DFT results

With MS-PBEl, we obtain for Cr3C (Pnma) (remark: doubtful: it includes the strain energy of another functional's geometry) a ΔH_f of 0.1 eV per atom.
With DFT (PBEsol), we obtain for Fe8Ag (I4/mmm) (spins ferromagnetic) a ΔH_f of 0.2 eV per atom.
Calculations on Li2MgSnS4 (Pc) with MACE-MPA-0 (machine-learned potential) yield a ΔH_f of -1.1 eV per atom.
Calculations on NbGe2 (Pnma) with r2SCAN+D3(BJ) yield a ΔH_f of -0.3 eV per atom. When NbGe2 (hexagonal, P6222) is measured, the formation enthalpy is -87.1 kJ/mol, or -0.301 eV/atom (298 K, derived from disproportionation temperature and thermodynamic data).
Calculations on orthorhombic Cu2CdSnS4 (No. 39) with SevenNet-l3i5 (machine-learned potential) yield a ΔH_f of -0.4 eV per atom.
With DFT (r2SCAN), we obtain for tetragonal Ta5Mn4Ni (No. 123) a ΔH_f of -0.1 eV per atom.
Calculations on trigonal SnHgSe2 (No. 156) with rev-vdW-DF2 yield a ΔH_f of -0.1 eV per atom.
With AM05, we obtain for monoclinic ordered Hf0.25Zr0.75O2 (No. 12) (remark: doubtful: it includes the strain energy of another functional's geometry) a ΔH_f of -3.6 eV per atom.
Calculations on triclinic C12H12F12 (No. 2) with hybrid DFT (HSE06) (remark: doubtful: it includes the strain energy of another functional's geometry) yield a ΔH_f of -0.9 eV per atom.
With DFT (PBEsol), we obtain for tetragonal NaLaHf2O6 (No. 123) a ΔH_f of -3.4 eV per atom.
Calculations on cubic TiIrCoCu (No. 216) with MACE-MPA-0 (machine-learned potential) yield a ΔH_f of -0.3 eV per atom.
Calculations on trigonal TiTa3Si2C6 (No. 156) with DFT (PBEsol) yield a ΔH_f of 0.0 eV per atom.
With DFT-LDA, we obtain for hexagonal Y6FeAs2 (No. 189) a ΔH_f of -0.7 eV per atom.
With rSCAN, we obtain for CdAl2O4 (P-42m) a ΔH_f of -2.6 eV per atom. In the lab, CdAl2O4 (cubic) shows a formation enthalpy of -1916.9 kJ/mol, or -2.8382 eV/atom (298 K).
With DFT-LDA, we obtain for tetragonal Pt5InGe (No. 123) a ΔH_f of -0.4 eV per atom.
With r2SCAN+rVV10, we obtain for WTi2Si3 (Amm2) (remark: doubtful: it includes the strain energy of another functional's geometry) a ΔH_f of -0.4 eV per atom.
Calculations on Y3TiSn2N2 (P3m1) with DFT (PBEsol) yield a ΔH_f of -1.2 eV per atom.
Calculations on orthorhombic K4Au2PBi (No. 38) with LAK (remark: doubtful: it includes the strain energy of another functional's geometry) yield a ΔH_f of -0.6 eV per atom.
With DFT (r2SCAN), we obtain for rhombohedral LaPt5 (No. 160) a ΔH_f of -0.7 eV per atom.
With PET-MAD-S 1.6 (machine-learned potential), we obtain for Hf2Zn3Al3 (Pmmm) a ΔH_f of -0.4 eV per atom. In experiments on Hf2Zn3Al3 (alloy, Pm-3m), the formation enthalpy is -360.8 kJ/mol (300 K, direct drop calorimetry).
Calculations on monoclinic Sc6Se5 (No. 12) with AM05 (remark: doubtful: it includes the strain energy of another functional's geometry) yield a ΔH_f of -1.5 eV per atom.
Calculations on Ba2SrMgS4 (P2/m) with DFT (r2SCAN) yield a ΔH_f of -2.1 eV per atom.
Calculations on Cs2CaClI3 (Immm) with BEEF-vdW yield a ΔH_f of -2.0 eV per atom.
With DFT-LDA, we obtain for trigonal Ga2Al4AsP5 (No. 156) a ΔH_f of -0.5 eV per atom.